{"formula": "NiAl2", "sg": "P21/m", "xc": "mBEEF", "computed E_g [eV]": 0.00}
{"formula": "B₃N₂P", "sg": "C222", "xc": "PBEsol", "softest optical mode frequency at q = 0 (negative if unstable) [cm⁻¹]": 358.5}
{"formula": "RbBaSrO6Br", "sg": "R3m", "xc": "PBEsol", "bulk modulus B_0 [GPa]": 54}
{"formula": "ZnMgK₂F₆", "sg": "Fm3̄m", "xc": "PET-OMAD-S (machine-learned potential)", "transverse elastic wave velocity in the polycrystal [km s⁻¹]": 3.327, "Debye temperature derived from elastic moduli [K]": 468.6}
{"formula": "Ca₄Sr₂Te₃Se₃", "sg": "C2/m", "xc": "AM05", "remark": "doubtful", "electron effective mass [mₑ]": 0.38}
{"formula": "WTa₂C₂Si", "sg": "I4mm", "xc": "MACE-MPA-0 (machine-learned potential)", "single-crystal elastic constant C44 [GPa]": 16.96, "ν (Hill average)": 0.397, "longitudinal sound velocity v_l (polycrystalline) [km s⁻¹]": 5.168, "transverse elastic wave velocity in the polycrystal [km s⁻¹]": 2.140, "Debye temperature derived from elastic moduli [K]": 303.9}
{"formula": "Cs2SrSe2O8", "sg": "R-3m", "xc": "PBEsol", "volume per atom [Å³/atom]": 17.6}
{"formula": "CdBeSe₂", "sg": "Cm", "xc": "PBEsol", "computed minimum direct band gap [eV]": 1.482}
{"formula": "ordered AlAs₀.₄P₀.₆", "sg": "R3m", "case": "-1.5% biaxial strain in the (0001) plane", "xc": "r2SCAN", "low-frequency dielectric constant": 9.7}
{"formula": "GeSbSe₃", "sg": "R3̄", "xc": "HSE06+D3(BJ)", "computed minimum direct band gap [eV]": 0.366}
{"formula": "Rb₂SeBr₄", "sg": "I4/mmm", "xc": "BLYP", "bulk modulus B_0 [GPa]": 7}
{"formula": "AgTi₂", "sg": "I4/mmm", "case": "-1.5% uniaxial strain along [001], other dimensions held", "xc": "SevenNet-l3i5 (machine-learned potential)", "remark": "without LO-TO splitting", "ω_max(Γ) [cm⁻¹]": 278}
{"formula": "NiPd₂CoFe₂", "sg": "P4mm", "xc": "MACE-MPA-0 (machine-learned potential)", "bulk modulus B_0 [GPa]": 174}
{"formula": "HfZnN₂", "sg": "R3̄m", "xc": "LDA", "VRH shear modulus G [GPa]": 82.79, "isotropic Young's modulus in the Voigt–Reuss–Hill (VRH) scheme [GPa]": 222.3, "single-crystal elastic constant C11 [GPa]": 494.3, "single-crystal elastic constant C12 [GPa]": 150.9, "single-crystal elastic constant C13 [GPa]": 123.0}
{"formula": "SnAgMg", "sg": "F4̄3m", "xc": "AM05+SOC", "computed E_g [eV]": 0.00}
{"formula": "KSr4", "sg": "R-3m", "xc": "HSE06", "remark": "without LO-TO splitting", "ω_max(Γ) [cm⁻¹]": 97}
{"formula": "CdK₂F₆", "sg": "Fm3̄m", "case": "on the lattice of Rb2CdF6", "xc": "MGGAC", "remark": "doubtful: a missing or small moment may come from starting with too little spin, or none", "computed E_g [eV]": 0.00}
{"formula": "rubidium hexafluorotungstate(V) (RbWF₆)", "sg": "R3̄", "xc": "HSE06", "remark": "doubtful: the cells may be in different spin or electronic states, so their differences needn't come from the stated change", "computed E_g [eV]": 0.00}
{"formula": "MoW₂TaN₄", "sg": "Pmm2", "xc": "HSE06", "remark": "doubtful: it includes the strain energy of another functional's geometry", "ΔH_f [eV per atom]": -0.40}
{"formula": "Co₂Nb", "sg": "Immm", "xc": "PET-OMat-S (machine-learned potential)", "volume per atom [Å³/atom]": 13.1, "observed": "Co2Nb (Fd-3m): volume = 12.95 Å³/atom (diffraction)"}
{"formula": "mercury telluride (HgTe)", "sg": "F4̄3m", "case": "+1% uniaxial strain along [111]", "xc": "PBEsol", "remark": "without LO-TO splitting", "ω_max(Γ) [cm⁻¹]": 109, "observed": "HgTe (zinc blende, F-43m): highest zone-centre phonon = 116 cm⁻¹ (film, 1.5 K, resonant Raman scattering)"}
{"formula": "B2NP", "sg": "P-4m2", "case": "-1% uniaxial strain along [001]", "xc": "PBEsol", "computed E_g [eV]": 0.25}
{"formula": "1T-CrTe2", "sg": "P-3m1", "xc": "HISS", "maximum site-projected spin moment [Bohr magnetons]": 3.431}
{"formula": "ordered GaSb₀.₅As₀.₅", "sg": "R3m", "case": "4 + 4 superlattice", "xc": "r2SCAN", "lattice thermal conductivity (κ_xx + κ_yy + κ_zz)/3 at 300 K [W/(m·K)]": 18.64, "lattice contribution to the thermal conductivity normal to the c axis at 300 K [W/(m·K)]": 20.87, "phonon thermal conductivity along the c-axis at 300 K [W/(m·K)]": 14.17, "lattice thermal conductivity (κ_xx + κ_yy + κ_zz)/3 at 300 K with one isotope per element [W/(m·K)]": 19.01}